Calculated properties

BEEF-vdW gives orthorhombic Cs$_2$Ba$_3$P$_4$O$_{14}$ (P2$_1$2$_1$2$_1$) a cell length a of 9.110 angstrom, a b of 9.881 angstrom and a lattice constant c of 19.078 angstrom. When Cs2Ba3P4O14 (P212121) is measured, a = 9.017, b = 9.606, c = 18.689 Å (296 K, diffraction, on the paper's own axes).
r²SCANh gives tetragonal Ag$_2$KPS$_4$ (I-42m) a calculated lowest direct bandgap of 2.76 eV.
rVV10 gives cubic PtAs$_2$ (Pa-3) a G$_{iso}$ of 75.8 GPa, a polycrystalline Young's modulus E of 189 GPa, a ν$_{iso}$ of 0.244, a C11 of 263 GPa, a C12 of 52.8 GPa and a C13 of 52.8 GPa.
revTPSS gives orthorhombic InI (Cmcm) a formation enthalpy of -0.42 eV/atom. Experimentally, it has a formation enthalpy of -116.4 kJ/mol, or -0.6032 eV/atom (298 K).
MS2 gives CuFeSe2 (P-42m) (remark: in its own antiferromagnetic order) a net magnetization of 0.00 μ_B/atom.
an optimally tuned hybrid with spin-orbit coupling gives orthorhombic GaYBa$_2$Te$_5$ (Cmc2$_1$) (cell and ions relaxed in r2SCAN+rVV10) a calculated E$_{gap}$ of 1.29 eV. In the lab, it shows a band gap of 1.08 eV (powder, diffuse reflectance).
AM05 predicts that orthorhombic ZnErCsTe$_3$ (Cmcm) has a cell length a of 4.343 angstrom, a b of 17.195 angstrom and a lattice constant c of 11.477 angstrom. In experiments on it, a = 4.36, b = 16.706, c = 11.534 Å (153 K, diffraction, on the paper's own axes).
r²SCAN+D3 gives hetaerolite (Mn$_2$ZnO$_4$) (remark: the highest of several in any direction; with HSE06's ε∞) a LO phonon frequency at Γ of 741 1/cm.